{"compound": "V2Ni", "space_group": "Fm-3m, No. 225", "method": "PBE", "average volume per atom [Å3/atom]": 15}
{"compound": "zuktamrurite (iron diphosphide)", "method": "PBEsol", "remark": "doubtful", "directionally averaged hole effective mass (harmonic mean) [m_e]": 3.225}
{"compound": "Si7C6Ge", "space_group": "R3m", "method": "PBEsol", "density of states N(E) averaged over approximately EF ± 0.4 eV [states/eV per atom]": 0.132}
{"compound": "AlCu3Ni", "space_group": "R3m, No. 160", "method": "PET-OMat-S (machine-learned potential)", "Hill shear modulus [GPa]": 51.75, "Hill-averaged Young's modulus [GPa]": 138.3, "c11 [GPa]": 214.4, "c12 [GPa]": 102.9, "c13 [GPa]": 95.99, "c33 [GPa]": 250.6}
{"compound": "InSc2Y2N5", "space_group": "R3m, No. 160", "method": "AM05", "average volume per atom [Å3/atom]": 13}
{"compound": "rock-salt hafnium nitride", "space_group": "Fm-3m, No. 225", "method": "RPBE", "density of states N(E) averaged over approximately EF ± 0.2 eV [states/eV per atom]": 0.310, "mean Fermi velocity ⟨vF⟩ [10⁵ m/s]": 10.74}
{"compound": "CdMg2", "space_group": "Fm-3m, No. 225", "method": "LDA", "average volume per atom [Å3/atom]": 24}
{"compound": "NiMnCoFe3", "space_group": "P4mm, No. 99", "system": "+3.6% shear strain between [001] and [110]", "method": "optB88-vdW", "remark": "doubtful", "density of states N(E) averaged over approximately EF ± 0.2 eV [states/eV per atom]": 1.229, "spin polarization near the Fermi level [%]": 14.10, "largest atomic spin magnetic moment [Bohr magnetons]": 2.121}
{"compound": "Zn2SSe", "space_group": "P3m1, No. 156", "system": "-4.5% biaxial strain in the (0001) plane", "method": "MS2", "directionally averaged hole effective mass (harmonic mean) [m_e]": 0.356}
{"compound": "wurtzite gallium phosphide", "space_group": "P63mc, No. 186", "method": "PBE0@PBE", "calculated bandgap energy [eV]": 2.7, "expt.": "GaP (P63mc): band gap = 2.19 eV (nanostructure, film, 10 K, photoluminescence excitation)"}
{"compound": "Hg6S3Se2Te", "space_group": "P3m1, No. 156", "method": "MACE-MPA-0 (machine-learned potential)", "average volume per atom [Å3/atom]": 30}
{"compound": "Ta2W", "space_group": "I4/mmm, No. 139", "method": "PW91", "density of states N(E) averaged over approximately EF ± 0.2 eV [states/eV per atom]": 0.926, "mean Fermi velocity ⟨vF⟩ [10⁵ m/s]": 5.326}
{"compound": "NiAs-type chromium monotelluride", "system": "-1.2% biaxial strain in the (11-20) plane", "method": "PBE", "density of states N(E) averaged over approximately EF ± 0.2 eV [states/eV per atom]": 0.711, "spin polarization near the Fermi level [%]": 38.69, "largest atomic spin magnetic moment [Bohr magnetons]": 3.139, "expt.": "unstrained CrTe (NiAs type, P63/mmc): ordered moment = 2.45 μB (for Cr)"}
{"compound": "SnTiBa2O6", "space_group": "Amm2, No. 38", "system": "+2.4% uniaxial strain along [100]", "method": "PET-OMat-S (machine-learned potential)", "average volume per atom [Å3/atom]": 14}
{"compound": "CuIn2SnO6", "space_group": "P-6m2", "system": "at 10 GPa", "method": "PBEsol", "density of states N(E) averaged over approximately EF ± 0.2 eV [states/eV per atom]": 0.247, "spin polarization near the Fermi level [%]": 65.69, "largest atomic spin magnetic moment [Bohr magnetons]": 0.522}
{"compound": "wurtzite zinc oxide", "system": "+1.2% uniaxial strain along [0001]", "method": "PBE", "wavenumber of the lowest-lying optical phonon at the Brillouin zone centre (negative if imaginary) [cm⁻¹]": 92.66}
{"compound": "NbSi2C3", "space_group": "I-4m2, No. 119", "system": "-3% uniaxial strain along [001]", "method": "r²SCAN", "a [Å]": 3.199, "c [Å]": 13.54, "theoretical density [g/cm³]": 4.434, "avg. NN distance rNN [Å]": 1.928, "smallest first-neighbour distance of carbon [Å]": 1.895, "maximum first-shell bond length around carbon [Å]": 2.070}
{"compound": "BaSrTi2O6", "space_group": "P4/mmm", "system": "+2.4% biaxial strain in the (100) plane", "method": "PBE0", "calculated bandgap energy [eV]": 3.9, "expt.": "Ba0.5Sr0.5TiO3 (alloy, Pm-3m): optical gap = 3.96 eV (film)"}
{"compound": "Al3Au6Eu2", "space_group": "R-3c, No. 167", "method": "PBE+U", "average volume per atom [Å3/atom]": 21}
{"compound": "W2Ti2CN", "space_group": "I-4m2, No. 119", "method": "LDA", "density of states N(E) averaged over approximately EF ± 0.2 eV [states/eV per atom]": 0.741}
{"compound": "HfTi7Si8", "space_group": "Pmmm", "method": "LAK", "remark": "doubtful: it includes the strain energy of another functional's geometry", "formation enthalpy [eV/atom]": -0.4}
{"compound": "Na2Si2O5 (sodium disilicate)", "space_group": "P4/mmm, No. 123", "system": "-0.5% biaxial strain in the (100) plane", "method": "PBEsol", "calculated smallest direct gap [eV]": 2.532}
{"compound": "thortveitite-type Mg2As2O7", "space_group": "C2/m", "method": "PBE", "average volume per atom [Å3/atom]": 12, "expt.": "volume = 11.77 Å³/atom (diffraction)"}
{"compound": "Co17Er2B3", "space_group": "R-3m, No. 166", "method": "PBE", "average volume per atom [Å3/atom]": 12}
{"compound": "ZnCdMgS3", "space_group": "P3m1, No. 156", "system": "+1.2% biaxial strain in the (0001) plane", "method": "PBE", "directionally averaged hole effective mass (harmonic mean) [m_e]": 0.512, "strain energy [meV per atom]": 1.927, "average in-plane stress (tensile positive) [GPa]": 1.242}
{"compound": "VNb7", "space_group": "P2/m, No. 10", "method": "PBEsol", "smallest first-neighbour distance of niobium [Å]": 2.723, "maximum first-shell bond length around niobium [Å]": 3.300}
{"compound": "PdPt", "space_group": "I41/amd, No. 141", "system": "+2.4% shear strain between [001] and [110]", "method": "PBE", "avg. NN distance rNN [Å]": 2.762, "smallest first-neighbour distance of platinum [Å]": 2.760, "maximum first-shell bond length around platinum [Å]": 2.812}
{"compound": "Y2C2IBr", "system": "freestanding sheet, -1% uniaxial strain along a shortest lattice vector", "method": "PBE", "remark": "doubtful", "WF [eV]": 4.6}
{"compound": "Mo2WZrN4", "space_group": "P-3m1, No. 164", "method": "PBE", "a [Å]": 2.905, "c [Å]": 11.61, "theoretical density [g/cm³]": 10.23, "avg. NN distance rNN [Å]": 2.187, "smallest first-neighbour distance of nitrogen [Å]": 2.161, "maximum first-shell bond length around nitrogen [Å]": 2.308}
{"compound": "Cu3TaAs2I2", "space_group": "Cmm2", "method": "PBEsol", "remark": "doubtful", "electron effective mass [m_e]": 1.30}
{"compound": "TiRu2PbO6", "space_group": "R3, No. 146", "method": "r²SCAN", "remark": "doubtful: it includes the strain energy of another functional's geometry", "formation enthalpy [eV/atom]": -1.6}
{"compound": "SnTiPb2O6", "space_group": "P4mm, No. 99", "system": "-1% uniaxial strain along [110]", "method": "PBEsol0", "calculated bandgap energy [eV]": 3.0}